Calculations on Cs$_{2}$PbSnI$_{6}$ [P4/mmm, no. 123] with SevenNet-l3i5 (machine-learned potential) yield a formation energy of -1.1 eV per atom.

With PBE, we obtain for CrB-type ScSi [Cmcm, no. 63] (remark: doubtful: it includes the strain energy of another functional's geometry) a formation energy of -0.8 eV per atom.

With PBEsol, we obtain for HfTa$_{2}$WO$_{8}$ [P$\bar{1}$, no. 2] a formation energy of -2.7 eV per atom.

Calculations on Sc$_{3}$In$_{2}$GaN$_{6}$ [R3, no. 146] with r²SCAN+D3(BJ) yield a formation energy of -1.1 eV per atom.

With SevenNet-l3i5 (machine-learned potential), we obtain for BaCoNiAs2 [I-4m2] a formation energy of -0.6 eV per atom.

With SevenNet-0 (machine-learned potential), we obtain for ScAlO$_{3}$ [C2/m, no. 12] a formation energy of -3.3 eV per atom.

With revPBE, we obtain for BaScO$_{2}$I [Cmcm, no. 63] (remark: doubtful: it includes the strain energy of another functional's geometry) a formation energy of -2.8 eV per atom.

Calculations on Fe$_{2}$CoNi [P4/mmm, no. 123] with MACE-MPA-0 (machine-learned potential) yield a formation energy of 0.0 eV per atom.

Calculations on MgZn3SSeTe2 [Pm] with PBEsol yield a formation energy of -0.6 eV per atom.

Calculations on LaSb$_{2}$ [Cmce, no. 64] with PET-OMAD-S (machine-learned potential) yield a formation energy of -0.8 eV per atom. In experiments on it, the formation enthalpy is -276 kJ/mol (300 K, direct-reaction isoperibol calorimetry).

Calculations on Pt2Ga3 [P-3m1] with PBE (remark: doubtful: it includes the strain energy of another functional's geometry) yield a formation energy of -0.6 eV per atom.

Calculations on TiPdGe [P$\bar{6}$2m, no. 189] with PET-OMat-S (machine-learned potential) yield a formation energy of -0.7 eV per atom.